{"formula": "ScPtNiGa(11-20)", "sg": "P63mc", "case": "10.4 Å film", "xc": "SOGGA", "density of states within about 0.2 eV of the Fermi level [states/eV per atom]": 0.609}
{"formula": "MoTaNbAlC3", "sg": "Pm", "xc": "LDA", "remark": "doubtful: it includes the strain energy of another functional's geometry", "energy of mixing from MoNb2AlC3 and MoTa2AlC3 in the R3m structure [meV/atom]": -0.612}
{"formula": "BaDy2NiO5", "sg": "Immm", "xc": "MACE-MPA-0 (machine-learned potential)", "volume [Å³/atom]": 14, "experiment": "volume 13.75 Å³/atom (diffraction)"}
{"formula": "Ca4Sn2N", "sg": "I41/amd", "xc": "HSE12s", "density of states within about 0.4 eV of the Fermi level [states/eV per atom]": 0.402}
{"formula": "FeIrO4", "sg": "I41md", "case": "Mn_Fe defect, 1 in 4", "xc": "r2SCAN", "remark": "doubtful: the cells may be in different spin or electronic states, so their differences needn't come from the stated change", "substitution energy [eV]": -1.7}
{"formula": "alpha-Ti", "sg": "P63/mmc", "case": "Au_Ti defect, 1 in 36", "xc": "r2SCAN", "lattice constant a [Å]": 2.927, "lattice constant c [Å]": 4.653, "mean distance from the doped site to its 12 nearest neighbours [Å]": 2.902, "change in volume per atom [%]": -0.286}
{"formula": "MgTe", "sg": "P42/mnm", "xc": "revTPSS", "volume [Å³/atom]": 36, "experiment": "MgTe (P63mc): volume 33.00 Å³/atom (diffraction)"}
{"formula": "NbO", "sg": "Pm-3m", "case": "In_Nb defect, 1 in 12", "xc": "HSE06", "substitution energy [eV]": 3.1}
{"formula": "Au2Al(110)", "sg": "Fm-3m", "case": "8.5 Å film", "xc": "r2SCAN+SOC", "remark": "doubtful: it includes the strain energy of another functional's geometry", "surface energy [J/m2]": 0.9}
{"formula": "Fe2Pt3(100)", "sg": "Fdd2", "case": "4.6 Å film", "xc": "LDA", "work function [eV]": 5.7}
{"formula": "Zr4NiBi2(101)", "sg": "I4/mcm", "case": "9.2 Å film", "xc": "HSE06", "remark": "doubtful: it includes the strain energy of another functional's geometry", "surface energy [J/m2]": 1.4}
{"formula": "Pt3Au2", "case": "(0001) film, about 12 Å thick ({111} on the underlying cubic axes)", "xc": "vdW-DF3-opt2", "density of states within about 0.2 eV of the Fermi level [states/eV per atom]": 0.970}
{"formula": "Sc2ZrO", "sg": "P63/mmc", "case": "(11-20) surface, 7.9 Å film", "xc": "HISS", "density of states within about 0.2 eV of the Fermi level [states/eV per atom]": 0.684}
{"formula": "In4GaP3Sb2", "sg": "Imm2", "xc": "HSE06", "volume [Å³/atom]": 28}
{"formula": "IrRh2CoO8", "sg": "Cmmm", "case": "neutral V_O defect (next to 1 Co and 2 Rh), 24-atom cell, from the pure elements", "xc": "r2SCAN", "remark": "doubtful: it includes the strain energy of another functional's geometry", "formation energy [eV]": 2.8}
{"formula": "HgTe", "sg": "P42/mnm", "xc": "PBEsol", "volume [Å³/atom]": 37, "experiment": "HgTe (F-43m): volume 33.85 Å³/atom (diffraction)"}
{"formula": "BaScAuTe3", "sg": "Cmcm", "case": "(110) surface, 8.3 Å film", "xc": "LDA", "calculated band gap [eV]": 0.9}
{"formula": "YClBr2", "sg": "C2/m", "case": "sheet, 2 layers", "xc": "LDA", "electron affinity [eV]": 4.0}
{"formula": "Mn2CoO6", "sg": "P-31m", "xc": "r2SCAN+D3(BJ)", "remark": "doubtful", "lattice constant c [Å]": 4.492}
{"formula": "1T-TiS2", "case": "Sn_Ti defect, 1 in 9", "xc": "r2SCAN+D3(BJ)", "substitution energy [eV]": 3.7}
{"formula": "AlBN2(11-20)", "sg": "R3m", "case": "5.7 Å film", "xc": "SCAN+rVV10", "calculated band gap [eV]": 3.1}
{"formula": "SnZrO3", "sg": "R-3", "case": "atomically thin sheet, 2 layers", "xc": "LDA", "ionization potential [eV]": 5.2}
{"formula": "Cd4HgS3Te2", "sg": "Cm", "case": "P_Te defect (site 1 of 2), 1 in 6", "xc": "r2SCAN", "calculated gap between filled and empty levels [eV]": 0.000}
{"formula": "Nb3Ru7Ir2", "sg": "P-4m2", "case": "neutral V_Ru defect (site 4 of 4), 48-atom cell", "xc": "HSE06", "density of states within about 0.4 eV of the Fermi level [states/eV per atom]": 0.775}
{"formula": "Y3NiAl3Ge2", "sg": "P-62m", "xc": "PBEsol", "density of states within about 0.2 eV of the Fermi level [states/eV per atom]": 0.499}
{"formula": "ordered Sc0.5Al0.5N(101)", "sg": "P4/nmm", "case": "11.5 Å film", "xc": "PBEsol", "ionization potential [eV]": 3.1}
{"formula": "Ti2Si2MoC5", "sg": "R3m", "case": "neutral V_C defect (next to 1 Mo and 3 Si), 40-atom cell", "xc": "mBEEF", "density of states within about 0.4 eV of the Fermi level [states/eV per atom]": 0.288}
{"formula": "InSn3Se4", "sg": "P4/mmm", "case": "neutral V_Se defect (next to 4 In and 2 Sn), 32-atom cell", "xc": "r2SCAN+SOC", "density of states within about 0.4 eV of the Fermi level [states/eV per atom]": 0.203}
{"formula": "RhCo3", "sg": "Pm-3m", "case": "Au substituting for Rh, 1 in 8", "xc": "HISS", "density of states within about 0.4 eV of the Fermi level [states/eV per atom]": 0.371, "spin polarisation near the Fermi level [%]": -48.20, "largest spin moment on one atom [μB]": 2.155}
{"formula": "SrSeO4", "sg": "I41/a", "xc": "r2SCAN", "formation energy [eV/atom]": -1.9, "experiment": "SrSeO4 (P21/c): formation enthalpy -1142.6 kJ/mol (298 K)"}
{"formula": "CaMg2Au2", "sg": "I4/mmm", "case": "Cd substituting for Mg, 1 in 10", "xc": "PBEsol", "density of states within about 0.4 eV of the Fermi level [states/eV per atom]": 0.437}
{"formula": "BaIr2B2", "sg": "I4/mmm", "xc": "PBEsol", "density of states within about 0.4 eV of the Fermi level [states/eV per atom]": 0.278}